Simulation summary

With GGA-PBEsol, we obtain for Ni₅Pd (space group C2/m) (in the unit cell of FeNi₅) an electronic DOS in a window of about ±0.2 eV centered on the Fermi energy of 1.570 states/eV per atom, a spin polarisation in the vicinity of the Fermi level of -78.12 % and a maximum local spin moment of 0.655 Bohr magnetons.
With GGA-PBEsol, we obtain for Sc₄La₂As₂S (space group Cm) (ε_biax = -0.8% in the (001) plane) a calculated electronic band gap of 0.00 eV.
Calculations on As2SSe2 (space group C2/m) (at 0.5 GPa) with rev-vdW-DF2 yield a directional harmonic mean hole mass ⟨1/mh*⟩⁻¹ of 0.409 m_0.
Calculations on PdK₂ (space group P6/mmm) with r²SCAN yield an electronic DOS in a window of about ±0.2 eV centered on the Fermi energy of 0.332 states/eV per atom, a ⟨vF⟩ of 6.744 10⁵ m/s, a G_VRH of 2.71 GPa, a Young's modulus (Voigt–Reuss–Hill average) of 7.72 GPa, an elastic stiffness constant C11 of 26.08 GPa and an elastic stiffness constant C12 of 24.14 GPa.
With PBEsol+D3, we obtain for carbon dioxide phase III (at a pressure of 4 GPa) a directional harmonic mean hole mass ⟨1/mh*⟩⁻¹ of 2.086 m_0.
Calculations on Nb₂Cr₂C₃ (space group C2/m) with RPA@r2SCAN yield an E_form of -0.43 eV/atom.
With LDA, we obtain for Ru3ZnSi2 (space group P4/mmm) (remark: doubtful: it includes the strain energy of another functional's geometry) an E_form of -0.54 eV/atom.
With PBEsol+SOC, we obtain for Ru₂LuGeSi (space group I4mm) (in the unit cell of LaRu₂GeSi) an electronic DOS in a window of about ±0.2 eV centered on the Fermi energy of 0.556 states/eV per atom.
With HSE, we obtain for Pb2ScBiO6 (space group R-3) a calculated electronic band gap of 2.83 eV.
With TM, we obtain for CuPtO₂ (space group R3̄m) (remark: doubtful: it includes the strain energy of another functional's geometry) an E_form of -0.46 eV/atom.
With TM, we obtain for Pt₃ZrSr₂Sb₄ (space group P4̄m2) (ε_biax = +1.2% in the (001) plane) a volume per atom of 24.0 Å³ per atom.
With rVV10, we obtain for Zr3VSe8 (space group R-3m) a frequency of the lowest Γ-point optical mode (negative values denote imaginary frequencies) of 53.72 1/cm.
Calculations on In₄NiPd (space group P4/mmm) with r²SCAN yield a volume per atom of 20.7 Å³ per atom.
Calculations on Pd₂TiZrSi₂ (space group R3m) (ε_biax = +1.6% in the (112̄0) plane) with GGA-PBEsol yield a directional harmonic mean hole mass ⟨1/mh*⟩⁻¹ of 0.738 m_0, a median photon energy of the optical transitions of 2.537 eV, an elastic strain energy of 6.873 meV atom⁻¹ and a mean in-plane stress (negative in compression) of 3.940 GPa.
Calculations on Ge₅Si₄C₃ (space group Pm) with MS2 yield an electronic DOS in a window of about ±0.4 eV centered on the Fermi energy of 0.060 states/eV per atom.
Calculations on BiGaRh₂Nb₂ (space group I4̄2d) with vdW-DF2 yield a volume per atom of 21.1 Å³ per atom.
In experiments on C6H6BrN (P21/m), a = 6.189, b = 6.614, c = 7.835 Å (single crystal, 120 K, single-crystal X-ray diffraction, on the paper's own axes). With r2SCAN+D3(BJ), we obtain for C6H6BrN (space group P21/m) a cell length a of 6.091 Å, a cell parameter along the c axis of 7.823 Å, a calculated density of 1.859 g/cc, a mean nearest-neighbor separation of 1.200 Å, a conventional-cell β of 93.01 deg and a shortest bond length from N to its first coordination sphere of 1.308 Å.
With GGA-PBEsol, we obtain for Ru₄Co₈Nb₃Hf (space group Pm3̄m) an E_form of 0.08 eV/atom.
With HSE12s+SOC, we obtain for Ir₂Pd₃RuSi₃ (space group Imm2) an electronic DOS in a window of about ±0.4 eV centered on the Fermi energy of 0.457 states/eV per atom.
With MACE-MPA-0 (machine-learned potential), we obtain for CaCu2Zn3O6 (space group P31m) a volume per atom of 13.0 Å³ per atom.
Calculations on Sn₈TlAlZn₆Ba₄ (space group I4̄2m) with SOGGA (remark: doubtful: it includes the strain energy of another functional's geometry) yield an E_form of -0.43 eV/atom.
With MACE-MPA-0 (machine-learned potential), we obtain for GaMg₇ (space group P6̄m2) an elastic stiffness constant C44 of 16.39 GPa, a ν_VRH of 0.299, a polycrystalline longitudinal sound velocity of 5.229 km s⁻¹, a transverse wave speed cT in a polycrystalline solid of 2.799 km s⁻¹ and an elastic Debye temperature θD of 332.6 K.
Calculations on ordered Sn₁.₅Si₁.₅N₄ (space group C2) with evGW@r2SCAN yield a calculated smallest direct gap of 3.328 eV.
With SCAN, we obtain for Cu₆PtNb₂Ti (space group P4mm) an electronic DOS in a window of about ±0.2 eV centered on the Fermi energy of 0.781 states/eV per atom.